First-principles data

- BiTaF8 in Cmmm, No. 65: PET-MAD-S 1.6+D3(BJ) (machine-learned potential) atomic volume 13.2 A^3/atom
- chalcopyrite ZnSnAs2 in I-42d: PET-OMat-S (machine-learned potential) atomic volume 26.3 A^3/atom [measured: volume = 25.04 Å³/atom (diffraction)]
- B20 CoGe in P2_13, No. 198: DFT-r2SCAN atomic volume 12.4 A^3/atom
- CoAg2Al2 in R-3m, No. 166, magnetic ordering: ferromagnetic: DFT-PBE atomic volume 15.2 A^3/atom
- SnSSe in C2/m, No. 12, uniaxial strain ε = -2.25% along [010]: PBE+D3(BJ) atomic volume 23.8 A^3/atom
- BaNbO2S in P4/mmm, No. 123: DFT-PBE atomic volume 17.5 A^3/atom
- Co2NiSi6 in Immm, No. 71, under 15 GPa pressure: GFN1-xTB (tight binding) atomic volume 12.8 A^3/atom
- Al2CO in P-6m2, No. 187, under 3 GPa pressure: DFT-r2SCAN atomic volume 10.2 A^3/atom
- RuCoSi2 in P4/mmm, at 6 GPa: DFT-PBEsol atomic volume 11.2 A^3/atom
- HfMnP in Pnma, No. 62: DFT-PBE atomic volume 14.2 A^3/atom
- orthorhombic PdS2 in Pbca, No. 61: rev-vdW-DF2 atomic volume 19.0 A^3/atom [measured: volume = 18.99 Å³/atom (diffraction)]
- α-Cr: DFT-r2SCAN atomic volume 11.2 A^3/atom [measured: volume = 11.99 Å³/atom (diffraction)]